Calculated properties

CdTe (cadmium telluride) | HSE06 hybrid DFT | calculated smallest direct gap 1.601 eV; vs experimental value: band gap = 1.5 eV (bulk)
Ga4NAs2Sb (Pmm2) | r2SCAN meta-GGA | density 5.638 g/cm³ | mean distance to the nearest neighbour 2.337 Å | lattice constant a 3.894 Å | lattice constant b 3.912 Å | lattice constant c 10.91 Å | mean distance from the Ga site to its first shell of neighbours 2.357 Å
PbBr2 (Cmce), +1% biaxial strain in the (001) plane, other dimensions held | HSE06 hybrid DFT | calculated band gap 3.4 eV; vs experimental value: unstrained PbBr2 (Pnma): band gap = 4.1 eV (8 K, two-photon excitation spectroscopy)
L12 NbRu3 | MACE-MPA-0 (machine-learned potential) | bulk modulus 248 GPa
Sb6STe8, 2D sheet | TPSS | electron affinity 4.3 eV
GaAlP2 (P3m1), external pressure of 6 GPa | r2SCAN meta-GGA | volume 19 Å³/atom
h-boron nitride (P63/mmc), biaxially strained by +2.4% in the (0001) plane, cell otherwise fixed | vdW-DF-cx | mean electron effective mass 0.43 m_e
InB3N2P2 (P3m1) | rev-vdW-DF2 | density 3.537 g/cm³ | mean distance to the nearest neighbour 1.861 Å | lattice constant a 3.109 Å | lattice constant c 13.30 Å | mean distance from the In site to its 3 nearest neighbours 2.034 Å
BaSc2SnO6 (R32) | GGA-PBEsol | calculated band gap 1.2 eV
Li4Cl3Br (Cmmm), uniaxial strain ε = -3% along [100] | GGA-PBE | volume 18 Å³/atom
Hf5MoCN5 (P3m1), at 8 GPa | GGA-PBE | lattice constant a 3.191 Å | lattice constant c 15.40 Å | density 13.09 g/cm³ | mean distance to the nearest neighbour 2.232 Å
FeSi-type RuGe | SevenNet-0 (machine-learned potential) | volume 15 Å³/atom
TaWMoN3 (R3), -0.75% (0001) biaxial strain | r2SCAN meta-GGA | density of states within about 0.2 eV of the Fermi level 0.470 states/eV per atom | energy relative to the unstrained cell 2.667 meV/atom | mean in-plane stress, positive in tension -5.535 GPa
BiSbTe3, 2D sheet, +0.5% equibiaxial in-plane strain | GGA-PBEsol | energy relative to the unstrained cell 0.355 meV/atom | mean in-plane stress, positive in tension 0.366 N/m
SrAl2TiO6 (R32), at 2.5 GPa | PW91 | hole mass (harmonic mean over directions) 1.363 m_e
cubic BaF2 (Fm-3m) | GGA-PBE | static dielectric constant 9; vs experimental value: static permittivity = 7.33 (fluorite, single crystal, at 1 MHz)
Mg14SnSb (Amm2), +1.2% (001) biaxial strain | GGA-PBEsol | density of states within about 0.4 eV of the Fermi level 0.411 states/eV per atom | mean in-plane stress, positive in tension 0.897 GPa
C15b MgCu4Sn, external pressure of 4 GPa | GGA-PBE (remark: doubtful) | density of states within about 0.2 eV of the Fermi level 0.146 states/eV per atom
Sn2PtSSe5, 2D sheet, +3% equibiaxial in-plane strain | PBE0@PBE | calculated band gap 2.5 eV
CoV2RuO6 (R3), -1% (0001) biaxial strain | MACE-MPA-0 (machine-learned potential) | volume 10 Å³/atom
LaSbAl2O6 (R3) | PET-OMat-S (machine-learned potential) | volume 11 Å³/atom
SiGe (Pmma) | MS2 | shear modulus (Hill average) 62.20 GPa | Young's modulus (Hill average) 151.2 GPa
Y4Se3 (R-3m) | WC (remark: without LO-TO splitting) | highest zone-center phonon frequency 223 cm-1
InGaAlSb3 (P3m1) | GGA-PBEsol | bulk modulus 49 GPa